Formula & Space group & System & Functional & Remark & Volume [Å³ per atom] & measured \\
\hline
KNaNiF$_{4}$ & No. 42 & -1% isotropic strain within the (001) plane & GGA-PBE & - & 14.3 & - \\
TaHfC & No. 156 & - & GGA-PBEsol & - & 14.6 & - \\
Pt & Fm-3m & - & GFN1-xTB (tight binding) & - & 17.3 & volume 15.09 Å³/atom (diffraction) \\
Zn$_{2}$Ag$_{3}$In$_{3}$ & No. 187 & - & BLYP & doubtful: it relaxed to a cell whose proportions differ from the given one's by over 8% & 23.0 & - \\
Pb$_{2}$BiAsO$_{6}$ & No. 123 & - & GGA-PBEsol & - & 14.3 & - \\
CsKHfF6 & P3m1 & +1.2% biaxial strain in the (0001) plane & GGA-PBEsol & - & 18.0 & - \\
TiMoAl6 & P4/mmm & - & GGA-PBEsol & - & 15.1 & - \\
Na2PbGeO4 & P-3m1 & at 4 GPa & GGA-PBE & - & 16.2 & - \\
CsCl-type TiRu & - & - & AM05 & - & 14.1 & volume 14.42 Å³/atom (diffraction) \\
ordered Au$_{2}$S$_{0.5}$Se$_{0.5}$ & No. 38 & - & GGA-PBE & doubtful & 25.8 & - \\
MnCrB$_{7}$C & No. 6 & - & MACE-MPA-0 (machine-learned potential) & - & 7.3 & - \\
Sr$_{2}$TiNbO$_{6}$ & No. 123 & - & r²SCAN & - & 12.6 & - \\